Calculations on a (1 1 0)-oriented surface of Cd1 Pb2 Se1 Te2 (No. 12) (12.5 Å film) with HSE06 yield a calculated bandgap energy of 1.54 eV. Calculations on a (0 1 0)-oriented surface of Co3 Si1 (No. 63) (11.0 Å film) with HSE06 (remark: doubtful: it includes the strain energy of another functional's geometry) yield a surface formation energy of 0.85 J/m^2. With HSE06, we obtain for Mn2CoAl (P4mm) (remark: doubtful: it includes the strain energy of another functional's geometry) a formation energy of -0.06 eV per atom. With rVV10+U, we obtain for Co1 F6 Li2 Mg1 (No. 146) a maximum local spin moment of 2.838 μB. With r2SCAN, we obtain for the Br_Te defect in B2 neptunium monotelluride (1 in 16) a density of electronic states g(E) within roughly 0.4 eV on either side of the Fermi level of 0.864 states/eV per atom, a near-EF spin polarization of 76.45 %, a net μ_spin per cell of 78.98 μB and a maximum local spin moment of 4.435 μB. With SevenNet-0 (machine-learned potential), we obtain for the V_Ta⁰ defect in Mo1 Nb1 Se8 Ta2 (No. 44) (24-atom cell, from the pure elements) (remark: doubtful: it includes the strain energy of another functional's geometry) a defect formation energy of 2.85 eV. With HSE06, we obtain for 15R-zinc sulfide a calculated largest energy gap near the Fermi level of 3.370 eV and a calculated HOMO-LUMO energy gap ΔEHL of 3.370 eV. Experiment gives ZnS (F-43m) a band gap of 3.7 eV (295 K, optical transmission). Calculations on a (0 1 0)-oriented surface of Ba1 Cd2 Cs2 O4 (No. 12) (4.0 Å film) with HSE06 yield a calculated bandgap energy of 2.68 eV. Calculations on ordered Cd0.25Hg0.125Zn0.625S (No. 8) with r2SCAN-L (remark: doubtful: it includes the strain energy of another functional's geometry) yield a formation energy of -0.78 eV per atom. With HISS, we obtain for a (0 1 0)-oriented surface of Au1 Co1 K2 O4 (No. 38) (8.8 Å film) a maximum local spin moment of 1.780 μB. Calculations on a (0 0 1)-oriented surface of Mo6 Nb1 Ta2 W3 (No. 71) (6.7 Å film) with HSEsol yield a calculated bandgap energy of 0.00 eV. Calculations on Ni3 Sb2 Sn2 (No. 8) with PBEsol yield a formation energy of -0.26 eV per atom. With MS-PBEl, we obtain for the Ga_i⁰ defect in Au1 Ga2 Se4 (No. 111) (28-atom cell, from the pure elements) (remark: doubtful: it includes the strain energy of another functional's geometry) a defect formation energy of -1.38 eV. Calculations on In1 Pu2 Rh2 (No. 127) with LDA yield a density of electronic states g(E) within roughly 0.2 eV on either side of the Fermi level of 2.803 states/eV per atom, a near-EF spin polarization of 81.76 % and a maximum local spin moment of 4.521 μB. Calculations on a neutral N vacancy (4-fold site) in LaTaN2O (Pmc21) (40-atom cell) with HSE06 yield a calculated largest energy gap near the Fermi level of 1.484 eV and a calculated HOMO-LUMO energy gap ΔEHL of 0.000 eV. As measured, undoped LaTaN2O (alloy, C2/m) has a band gap of 1.9 eV (optical measurement). Calculations on a (1 0 0)-oriented surface of Co3 Ga2 Ge2 (No. 71) (5.8 Å film) with optB88-vdW (remark: doubtful: it includes the strain energy of another functional's geometry) yield a surface formation energy of 1.07 J/m^2. Calculations on the (10-10) surface of Nb2CuAl3 (P63/mmc) (13.3 Å film) with PBEsol yield an E_vac − EF of 4.25 eV. Calculations on a freestanding sheet of Ge2 I6 Mg1 (No. 12) (1 layer) with HSE06 yield a calculated min. direct gap of 3.133 eV. Calculations on Hf5MnFe4 (P4/mmm) with PBEsol yield a density of electronic states g(E) within roughly 0.2 eV on either side of the Fermi level of 0.453 states/eV per atom. Calculations on Ba2 Ga7 Mg1 (No. 115) with PBEsol yield a bulk modulus B0 of 51 GPa. Calculations on a freestanding sheet of Br6 Cu2 Mo1 (No. 148) (1 layer) with r2SCAN+D3(BJ) yield a cleavage energy Ecl of 0.29 J/m^2. With HSE06, we obtain for the Al_As⁰ defect (site 4 of 4) in ordered Ga0.6Al0.4P0.2As0.8 (No. 1) (30-atom cell) (remark: doubtful) a net μ_spin per cell of 0.250 μB and a maximum local spin moment of 0.032 μB. Calculations on a (11-20)-oriented surface of Au3 Cu1 (No. 166) (7.1 Å film) with LDA yield a density of electronic states g(E) within roughly 0.2 eV on either side of the Fermi level of 0.283 states/eV per atom. Calculations on Hf1 Ni1 Si2 (No. 11) with PBEsol+DMFT yield a largest screened d-shell local moment in the paramagnetic phase of 0.017 μB, a largest instantaneous d-electron local moment of 0.949 μB and a quasiparticle mass renormalization of 1.018. Calculations on Mg2InAsN4 (Pmn21) with HSE06 yield a calculated bandgap energy of 3.00 eV. With PET-OMat-S (machine-learned potential), we obtain for Zr substituting for Y in LaYRu2Si2 (P4mm) (1 in 4) a substitution energy of 0.49 eV. Calculations on the Al_Ga defect in Ga1 Ni1 Ru2 Sc4 (No. 166) (1 in 4) with PBEsol yield a density of electronic states g(E) within roughly 0.4 eV on either side of the Fermi level of 0.544 states/eV per atom. With LDA, we obtain for a (11-20)-oriented surface of Cu1 Ga1 Y4 Zn2 (No. 166) (12.4 Å film) a density of electronic states g(E) within roughly 0.2 eV on either side of the Fermi level of 0.951 states/eV per atom. Calculations on Ba1 Ga2 In2 Mg1 (No. 164) with optB86b-vdW yield a density of electronic states g(E) within roughly 0.4 eV on either side of the Fermi level of 0.499 states/eV per atom. Calculations on Co1 Ir4 (No. 87) with LDA yield a density of electronic states g(E) within roughly 0.2 eV on either side of the Fermi level of 1.210 states/eV per atom, a near-EF spin polarization of 3.36 % and a maximum local spin moment of 0.565 μB. Calculations on a (1 0 1)-oriented surface of F1 Se2 Sr1 Y1 (No. 129) (7.8 Å film) with r2SCAN yield an ionization energy of 4.23 eV. With HSE06, we obtain for the (101) surface of AuGaSe2 (P42/m) (4.4 Å film) a calculated min. direct gap of 3.006 eV.